According to PBE+D3(BJ), ordered W₀.₅Mo₀.₅S₂ (P-6m2) (P = 0.5 GPa) has a volume of 17 Å³/atom.
At the PBEsol level, PbBiInTe₄ (I-4m2) shows a volume of 34 Å³/atom.
At the MACE-MPA-0 (machine-learned potential) level, SrLaFe₂O₆ (P4/mmm) (ε_[001] = +2%, uniaxial) shows a volume of 12 Å³/atom.
According to PBE, PdNiSn2 (P-3m1) has a volume of 19 Å³/atom.
At the MACE-MPA-0 (machine-learned potential) level, Fe9CoPd2 (P4/mmm) shows a volume of 13 Å³/atom.
According to Stillinger-Weber (force field), ordered HgS₀.₅Se₀.₅ (P-4m2) (ε_[001] = +1%, uniaxial) has a volume of 27 Å³/atom.
According to PBEsol, Pt₆Ge₂Si (P-6) (-1.6% isotropic strain within the (11-20) plane) has a volume of 15 Å³/atom.
According to PBE, NbRu (P4/mmm) has a volume of 16 Å³/atom. Experiment gives NbRu (P4/mmm) a volume of 15.88 Å³/atom (diffraction).
At the PET-OMat-S (machine-learned potential) level, ZnV2O4 (I41/amd) (+1.2% uniaxial strain along [110]) shows a volume of 11 Å³/atom. Measurements on unstrained ZnV2O4 (Fd-3m) find a volume of 10.62 Å³/atom (diffraction).
At the r2SCAN+D3(BJ) level, In₅Ga₃Se₅S₃ (Pm) shows a volume of 27 Å³/atom.
At the PBEsol level, Ru3Si2 (P-6m2) shows a volume of 14 Å³/atom.
At the r²SCAN level, Y₂O₃ (P2₁/m) (+1.5% isotropic strain within the (010) plane) shows a volume of 14 Å³/atom. In the lab, unstrained Y2O3 (Ia-3) shows a volume of 14.81 Å³/atom (diffraction).